Computed values

## rhombohedral HgPbSeTe (R3m), external pressure of 1.5 GPa
LDA results
calculated VBM–CBM gap: 0.00 eV

## trigonal NbZr2C3 (P-3m1)
r2SCAN+D3(BJ) results
calculated VBM–CBM gap: 0.00 eV

## trigonal AlScYN3 (P3m1), with the lattice vectors of YScGaN3
B3LYP results
calculated VBM–CBM gap: 1.95 eV

## Ti6NbN7 (R-3m), at 3 GPa
PBE results
calculated VBM–CBM gap: 0.00 eV

## tetragonal CuCs2SbF6 (P4/mmm), external pressure of 5 GPa
AM05 results
calculated VBM–CBM gap: 0.00 eV

## trigonal CdBeNCl (P3m1), external pressure of 5 GPa
GW (G₀W₀@PBEsol) results
calculated VBM–CBM gap: 1.28 eV

## tetragonal Sb2TaReO8 (I-4)
RPBE results
calculated VBM–CBM gap: 0.00 eV

## cubic Sn3N4 (tin nitride) (I-43d)
PBE results
calculated VBM–CBM gap: 0.24 eV
observed: Sn3N4 (Fd-3m): band gap 1.6 eV (powder, soft X-ray absorption and emission spectroscopy)

## tetragonal Nb2SrPbO6 (P4/mmm), with the lattice vectors of BaSrNb2O6
LAK results
calculated VBM–CBM gap: 0.00 eV

## As2Te3 (arsenic telluride), 2D sheet, uniaxial strain of +1.5% parallel to the shortest primitive vector, no Poisson relaxation
PBEsol+D3(BJ) results
calculated VBM–CBM gap: 0.56 eV

## hexagonal BiAgO2 (P63/mmc)
PBEsol results
calculated VBM–CBM gap: 0.68 eV

## rhombohedral MgGeO3 (magnesium metagermanate) (R32)
mBJ results
calculated VBM–CBM gap: 4.94 eV
observed: MgGeO3 (Pbca): optical gap 5.68 eV (polycrystal, 295 K, diffuse reflectance)

## ZrSi3O8 (C2), +4.5% shear strain between [010] and [100]
PBEsol results
calculated VBM–CBM gap: 5.19 eV

## GaN (gallium nitride), ε_biax = +3% in the (11-20) plane
HSE06@PBE results
calculated VBM–CBM gap: 2.60 eV
observed: unstrained GaN (wurtzite, P63mc): band gap 3.4 eV (optical)

## portlandite (CaH2O2), ε_biax = +4.5% in the (0001) plane
GW (G₀W₀@PBE) results
calculated VBM–CBM gap: 6.44 eV

## trigonal Ti3CaBa2O9 (P-3m1), with the lattice vectors of Ba2SrTi3O9
HSE06 results
calculated VBM–CBM gap: 3.23 eV

## orthorhombic Ta2HfGe6 (C222)
r2SCAN results
calculated VBM–CBM gap: 0.00 eV

## GeSiO4 (Cmmm), -2.4% uniaxial strain along [001]
LDA results
calculated VBM–CBM gap: 3.09 eV

## orthorhombic GaInSeTe (Fmmm), uniaxially strained by +3.6% along [100]
PBEsol results
calculated VBM–CBM gap: 0.00 eV

## monoclinic Cu2SnS3 (dicopper tin trisulfide) (Cm), Cm configuration
HSE06 results
calculated VBM–CBM gap: 0.00 eV

## orthorhombic TaBiSn2O6 (Pmm2)
HSE06@PBE results
calculated VBM–CBM gap: 2.59 eV

## AgGa2 (P4/mmm)
PBE results
calculated VBM–CBM gap: 0.00 eV

## trigonal Zn2SSe (P3m1), ε_biax = -0.5% in the (0001) plane
PBE+U results
calculated VBM–CBM gap: 1.72 eV

## rhombohedral Mg4TeSe3 (R3m), ε_biax = -3% in the (0001) plane
HSE06 results
calculated VBM–CBM gap: 2.19 eV

## wurtzite BeO (P63mc)
HSE06 results
calculated VBM–CBM gap: 9.52 eV
observed: band gap 10.6 eV

## Zn2InAl3O8 (Cm), -4.5% biaxial strain in the (100) plane
PBE+D3(BJ) results
calculated VBM–CBM gap: 2.19 eV

## cubic perovskite AgMgF3 (Pm-3m)
PBE+D3(BJ) results
calculated VBM–CBM gap: 2.06 eV

## YAH (yttrium orthoaluminate)
PBE0@PBE results
calculated VBM–CBM gap: 5.97 eV

## tetragonal GaBBi2 (P-4m2), external pressure of 4 GPa
PW91 results
calculated VBM–CBM gap: 0.00 eV

## rutile GeO2 (P42/mnm)
HSE06@PBE results
calculated VBM–CBM gap: 3.31 eV
observed: band gap 4.68 eV (rutile, 10 K, optical absorption)

## Sr2TiSnO6 (Fm-3m)
LDA results
calculated VBM–CBM gap: 3.17 eV

## hexagonal GaInS2 (P63mc), (0001) plane strained biaxially by +3%, remaining dimensions unchanged
PBE0@PBE results
calculated VBM–CBM gap: 1.98 eV